{"compound": "NdRh6Ge4", "space_group": "P-6m2", "method": "GGA-PBEsol", "DOS near E_F (about ±0.4 eV) [states/eV per atom]": 0.421}
{"compound": "SnMo3Se2Te6", "space_group": "P3m1", "method": "LDA", "DOS near E_F (about ±0.4 eV) [states/eV per atom]": 0.234}
{"compound": "Co2C (dicobalt carbide)", "space_group": "Pbcn", "system": "on the lattice of Co2N", "method": "r²SCAN+rVV10", "DOS near E_F (about ±0.4 eV) [states/eV per atom]": 1.105}
{"compound": "Y5Ti3N8", "space_group": "R-3m", "system": "-0.8% uniaxial strain along [1-100]", "method": "r²SCAN", "DOS near E_F (about ±0.4 eV) [states/eV per atom]": 0.274, "strain energy per atom [meV/atom]": 0.855, "applied uniaxial stress (σ > 0 for tension) [GPa]": -2.783}
{"compound": "CoOF", "space_group": "P41212", "system": "spins up-down-up-down", "method": "LDA", "DOS near E_F (about ±0.4 eV) [states/eV per atom]": 0.831, "largest local spin magnetic moment μ_spin [Bohr magnetons]": 1.476}
{"compound": "FeB2", "space_group": "P6/mmm", "method": "GGA-PBEsol", "DOS near E_F (about ±0.4 eV) [states/eV per atom]": 0.655, "electron spin polarization in an energy window around E_F [%]": -37.98, "largest local spin magnetic moment μ_spin [Bohr magnetons]": 0.598, "magnetocrystalline anisotropy energy (MAE, easy axis positive) [meV/atom]": 0.002, "magnetocrystalline anisotropy energy per unit volume (positive values favor an easy axis) [MJ/m³]": 0.038, "orbital magnetic moment μ_L of the most magnetic species [Bohr magnetons]": 0.017}
{"compound": "AsS (arsenic(II) sulfide)", "space_group": "Cmc21", "system": "at 4.5 GPa", "method": "r²SCAN+D3(BJ)", "DOS near E_F (about ±0.4 eV) [states/eV per atom]": 0.324}
{"compound": "TiNiSi-type MnCoSi", "method": "TM", "DOS near E_F (about ±0.4 eV) [states/eV per atom]": 0.481, "electron spin polarization in an energy window around E_F [%]": -29.87, "largest local spin magnetic moment μ_spin [Bohr magnetons]": 3.108, "observed": "ordered moment 2.6 μB (for Mn, at 4.2 K, by neutron diffraction)"}
{"compound": "HfZr5C6", "space_group": "C2/m", "method": "LDA", "DOS near E_F (about ±0.4 eV) [states/eV per atom]": 0.165}
{"compound": "NbSn2", "space_group": "Fddd", "system": "+1.6% biaxial strain in the (001) plane", "method": "SOGGA11", "DOS near E_F (about ±0.4 eV) [states/eV per atom]": 0.544}
{"compound": "VW3NiSi7", "space_group": "Pmm2", "method": "LDA", "DOS near E_F (about ±0.4 eV) [states/eV per atom]": 0.537}
{"compound": "Ba3FeSn2O9", "space_group": "P-3m1", "system": "at 10 GPa", "method": "MS1", "remark": "doubtful: the cell isn't fully relaxed", "DOS near E_F (about ±0.4 eV) [states/eV per atom]": 0.168, "electron spin polarization in an energy window around E_F [%]": -99.49, "largest local spin magnetic moment μ_spin [Bohr magnetons]": 1.611}
{"compound": "InTi4NiSe8", "space_group": "F-43m", "system": "on the lattice of InCr4NiSe8", "method": "optB88-vdW", "DOS near E_F (about ±0.4 eV) [states/eV per atom]": 0.619, "electron spin polarization in an energy window around E_F [%]": 26.02, "largest local spin magnetic moment μ_spin [Bohr magnetons]": 0.385}
{"compound": "CrTi2HfC2N2", "space_group": "Cm", "system": "Cm order with 54% unlike pairs", "method": "r²SCAN", "DOS near E_F (about ±0.4 eV) [states/eV per atom]": 0.209, "electron spin polarization in an energy window around E_F [%]": -32.04, "largest local spin magnetic moment μ_spin [Bohr magnetons]": 2.557, "energy relative to the Cm ordering with 29% unlike pairs [meV/atom]": -10.88}
{"compound": "Sr2YScCu4Zn4", "space_group": "C2/m", "system": "on the lattice of Sr2YScAu4Zn4", "method": "HSE", "DOS near E_F (about ±0.4 eV) [states/eV per atom]": 0.646}
{"compound": "Pd2AlSn", "space_group": "P21/c", "system": "-2.4% uniaxial strain along [001]", "method": "BLYP", "DOS near E_F (about ±0.4 eV) [states/eV per atom]": 0.286}
{"compound": "AgInSe2 (AISe)", "space_group": "Pmn21", "method": "r²SCAN", "DOS near E_F (about ±0.4 eV) [states/eV per atom]": 0.067, "energy per atom referenced to the I-42d atomic arrangement [meV/atom]": 69.12}
{"compound": "TaSeS", "space_group": "P-3m1", "method": "r²SCAN+rVV10", "DOS near E_F (about ±0.4 eV) [states/eV per atom]": 0.478}
{"compound": "In3Al3P5Sb", "space_group": "P3m1", "system": "+3% biaxial strain in the (10-10) plane", "method": "r²SCAN+D3(BJ)", "DOS near E_F (about ±0.4 eV) [states/eV per atom]": 0.083}
{"compound": "Ti4Ru2NiAl9", "space_group": "P4mm", "method": "optB86b-vdW", "DOS near E_F (about ±0.4 eV) [states/eV per atom]": 0.703}
{"compound": "Cu4AlGa", "space_group": "Pmmm", "method": "r²SCAN", "DOS near E_F (about ±0.4 eV) [states/eV per atom]": 0.227}
{"compound": "Fe2S3N", "space_group": "Pm", "method": "GGA-PBEsol", "DOS near E_F (about ±0.4 eV) [states/eV per atom]": 0.518, "electron spin polarization in an energy window around E_F [%]": -28.45, "largest local spin magnetic moment μ_spin [Bohr magnetons]": 0.750}
{"compound": "ZrMn2Zn3", "space_group": "P4/mmm", "system": "-2% biaxial strain in the (001) plane", "method": "N12", "DOS near E_F (about ±0.4 eV) [states/eV per atom]": 0.787, "largest local spin magnetic moment μ_spin [Bohr magnetons]": 2.995}
{"compound": "Co2Pt5Ir3Si5", "space_group": "R3m", "method": "r²SCAN", "DOS near E_F (about ±0.4 eV) [states/eV per atom]": 0.836}
{"compound": "In5BP6", "space_group": "C2/m", "system": "at 15 GPa", "method": "GGA-PBEsol", "DOS near E_F (about ±0.4 eV) [states/eV per atom]": 0.337}
{"compound": "Ti3Ag3Au", "space_group": "Cmmm", "system": "-2.4% biaxial strain in the (010) plane, other dimensions held", "method": "r²SCAN", "DOS near E_F (about ±0.4 eV) [states/eV per atom]": 0.483, "electron spin polarization in an energy window around E_F [%]": 8.13, "largest local spin magnetic moment μ_spin [Bohr magnetons]": 0.750, "average in-plane stress (tensile positive) [GPa]": -7.705}
{"compound": "BaRuCoO6", "space_group": "P-31m", "method": "BEEF-vdW", "DOS near E_F (about ±0.4 eV) [states/eV per atom]": 0.564, "electron spin polarization in an energy window around E_F [%]": -29.17, "largest local spin magnetic moment μ_spin [Bohr magnetons]": 1.074}
{"compound": "ZrTi4Se10", "space_group": "P-3m1", "system": "at 3 GPa", "method": "r²SCAN+D3(BJ)", "DOS near E_F (about ±0.4 eV) [states/eV per atom]": 0.298}
{"compound": "La2YMn4Sn4", "space_group": "Immm", "system": "at 4 GPa", "method": "HSE", "remark": "not the ground state", "DOS near E_F (about ±0.4 eV) [states/eV per atom]": 0.515, "electron spin polarization in an energy window around E_F [%]": -61.78, "largest local spin magnetic moment μ_spin [Bohr magnetons]": 4.348}
{"compound": "La4FeCuCo2Ge8", "space_group": "Cm", "system": "-1.5% biaxial strain in the (001) plane", "method": "GGA-PBEsol", "DOS near E_F (about ±0.4 eV) [states/eV per atom]": 0.567, "strain energy per atom [meV/atom]": 4.277, "average in-plane stress (tensile positive) [GPa]": -2.513}
{"compound": "UNi2B2C", "space_group": "I4/mmm", "system": "+1.5% uniaxial strain along [110]", "method": "PBEsol+SOC", "DOS near E_F (about ±0.4 eV) [states/eV per atom]": 1.053, "largest local spin magnetic moment μ_spin [Bohr magnetons]": 0.702, "highest atom-resolved orbital moment m_L in absolute value [Bohr magnetons]": 0.658}
{"compound": "Ag2ZnAsSeS3", "space_group": "Cc", "method": "r²SCAN", "DOS near E_F (about ±0.4 eV) [states/eV per atom]": 0.319, "energy per atom referenced to the P1 atomic arrangement [meV/atom]": -3.076}